Calculated properties

Q: What does r2SCAN meta-GGA give for CaZrCoSi [P4/nmm]?
A: The volume per atom is 22.0 Å³ per atom.

Task: estimate the r²SCAN+U result for KMoCl3 [C2/c].
Answer: volume per atom 29.1 Å³ per atom

Task: estimate the r2SCAN meta-GGA result for Mg2PtO4 [Imma].
Answer: volume per atom 11.1 Å³ per atom

Task: estimate the r²SCAN+rVV10 result for Rb2GeAs2 [Ibam].
Answer: volume per atom 32.9 Å³ per atom

Task: estimate the r²SCAN+rVV10 result for K2FeAuI6 [P21/c].
Answer: volume per atom 36.4 Å³ per atom

Task: estimate the r2SCAN meta-GGA result for GdCo3NiB4 [Pmn21].
Answer: volume per atom 9.8 Å³ per atom

Q: What does r²SCAN+rVV10 give for RbVO2 [I-42d]?
A: The volume per atom is 16.5 Å³ per atom.

Task: estimate the DFT (PBE) result for CuNbW2S6 [C2].
Answer: volume per atom 20.2 Å³ per atom

Q: What does r²SCAN+U give for RbFe2F7 [P4/mmm]?
A: The volume per atom is 16.4 Å³ per atom.

Q: What does r2SCAN meta-GGA give for CsAu2As [Pnma]?
A: The volume per atom is 37.2 Å³ per atom.

Q: What does r2SCAN meta-GGA give for NaRuF6 [F-43m]?
A: The volume per atom is 15.2 Å³ per atom.

Task: estimate the r²SCAN+D4 result for Te2Cl [C2/m].
Answer: volume per atom 32.1 Å³ per atom

Q: What does DFT (PBE) give for cubic perovskite SrSiO3 (spin-unpolarized)?
A: The volume per atom is 10.1 Å³ per atom.
When SrSiO3 (C2/c) is measured, the volume is 14.92 Å³/atom (293 K, diffraction).

Task: estimate the DFT (PBE) result for PdPtZn [Pnma].
Answer: volume per atom 14.8 Å³ per atom

Q: What does r²SCAN+rVV10 give for CsCoFeF7 [P4/n]?
A: The volume per atom is 14.9 Å³ per atom.

Task: estimate the DFT (PBE) result for HfIrAu [P63/mmc].
Answer: volume per atom 17.8 Å³ per atom

Q: What does r²SCAN+U give for BaMoF6 [Fm-3m]?
A: The volume per atom is 23.7 Å³ per atom.

Q: What does HSEsol give for stannite-type Cu2ZnGeTe4?
A: The volume per atom is 26.5 Å³ per atom.

Q: What does r2SCAN meta-GGA give for NaPuF4 [P-6]?
A: The volume per atom is 13.4 Å³ per atom.

Task: estimate the r²SCAN+rVV10 result for cubic Ba2BiTaO6 [Fm-3m].
Answer: volume per atom 15.8 Å³ per atom

Task: estimate the r²SCAN+rVV10 result for (N2O)(Br2) [P21].
Answer: volume per atom 22.7 Å³ per atom

Q: What does r²SCAN+rVV10 give for CsAgBr3 [I4/mmm]?
A: The volume per atom is 31.1 Å³ per atom.

Q: What does r²SCAN+rVV10 give for EuCdSb2 [I4/mmm]?
A: The volume per atom is 27.5 Å³ per atom.

Q: What does r²SCANh give for Hf2SnO6 [P21/c]?
A: The volume per atom is 11.6 Å³ per atom.

Q: What does HSE06 hybrid DFT give for ordered BeSe0.6S0.4 [Cmc21]?
A: The volume per atom is 15.9 Å³ per atom.

Task: estimate the r2SCAN meta-GGA result for anti-Th3P4-type Pr4As3.
Answer: volume per atom 26.9 Å³ per atom

Task: estimate the r2SCAN meta-GGA result for Ac6CoInGe [Immm].
Answer: volume per atom 36.2 Å³ per atom

Q: What does r2SCAN meta-GGA give for LiLaMo2O8 [I-4]?
A: The volume per atom is 13.4 Å³ per atom.

Q: What does DFT (PBE) give for huntite-type HoAl3(BO3)4?
A: The volume per atom is 9.2 Å³ per atom.
In the lab, it shows a volume of 9.00 Å³/atom (100 K, diffraction).

Task: estimate the r²SCAN+U result for KFe2Mo2O10H3 [C2/m].
Answer: volume per atom 12.4 Å³ per atom

Q: What does r2SCAN meta-GGA give for CsBi2O5F [I41md]?
A: The volume per atom is 18.0 Å³ per atom.

Task: estimate the r2SCAN meta-GGA result for C7N [R-3m].
Answer: volume per atom 8.9 Å³ per atom